Task: estimate the r²SCAN result for MgAs2 (space group I4122).
Answer: formation energy per atom -0.42 eV/atom

Task: estimate the r²SCAN result for cubic Ga3RhSc (space group No. 221).
Answer: formation energy per atom -0.73 eV/atom

Q: What does r2SCAN+rVV10 give for tetragonal BeZnSe2 (space group No. 122)?
A: The formation energy per atom is -0.88 eV/atom.

Q: What does r2SCAN+U+rVV10 give for orthorhombic CuGeO3 (space group Pmma)?
A: The formation energy per atom is -1.45 eV/atom.

Q: What does r²SCAN give for triclinic ordered Hf0.25Zr0.75O2 (space group No. 1)?
A: The formation energy per atom is -3.74 eV/atom.

Task: estimate the r²SCAN result for orthorhombic Be4Pr3Si4 (space group No. 71).
Answer: formation energy per atom -0.54 eV/atom

Q: What does r²SCAN give for rhombohedral Ti4C3Bi (space group No. 166)?
A: The formation energy per atom is -0.78 eV/atom.

Q: What does r²SCAN give for tetragonal Zr4Th (space group No. 87)?
A: The formation energy per atom is 0.06 eV/atom.

Q: What does r²SCAN give for triclinic Ni9LiO10 (space group No. 2)?
A: The formation energy per atom is -1.24 eV/atom.

Task: estimate the HSE06 result for trigonal Cu3NdS3 (space group No. 162).
Answer: formation energy per atom -1.04 eV/atom

Q: What does r2SCAN+U give for tetragonal CuBa2Si2O7 (space group No. 113)?
A: The formation energy per atom is -2.89 eV/atom.

Task: estimate the r²SCAN result for orthorhombic ordered Mg0.2Zn0.8S (space group No. 36).
Answer: formation energy per atom -1.11 eV/atom

Q: What does r2SCAN+rVV10 give for tetragonal Bi4AgBa2Li3 (space group No. 115)?
A: The formation energy per atom is -0.75 eV/atom.

Task: estimate the r2SCAN+rVV10 result for Sr8Bi5I (space group I-4).
Answer: formation energy per atom -1.25 eV/atom

Q: What does r²SCAN give for monoclinic IrCa2TlO6 (space group No. 12)?
A: The formation energy per atom is -1.80 eV/atom.

Q: What does r²SCAN give for Cd2SnSiP4 (space group I-4)?
A: The formation energy per atom is -0.23 eV/atom.

Task: estimate the r²SCAN result for tetragonal Sn4InTe5 (space group No. 87).
Answer: formation energy per atom -0.28 eV/atom

Task: estimate the r2SCAN+rVV10 result for chalcopyrite InCuS2.
Answer: formation energy per atom -0.63 eV/atom
When it is measured, the formation enthalpy is -221.7 kJ/mol.

Q: What does r²SCAN give for rhombohedral MgSbO3 (space group No. 146)?
A: The formation energy per atom is -1.99 eV/atom.

Q: What does r²SCAN give for monoclinic Ag2GeTe3 (space group No. 9)?
A: The formation energy per atom is -0.09 eV/atom.

Task: estimate the r²SCAN result for rhombohedral Bi6PbO12 (space group No. 148).
Answer: formation energy per atom -1.10 eV/atom

Q: What does r²SCAN give for cubic ZnSr3O (space group No. 221)?
A: The formation energy per atom is -1.20 eV/atom.

Task: estimate the r2SCAN+rVV10 result for monoclinic Nd4B4O11F2 (space group No. 15).
Answer: formation energy per atom -3.45 eV/atom

Task: estimate the r²SCAN result for Ca3La3(BO3)5 (space group P63mc).
Answer: formation energy per atom -3.27 eV/atom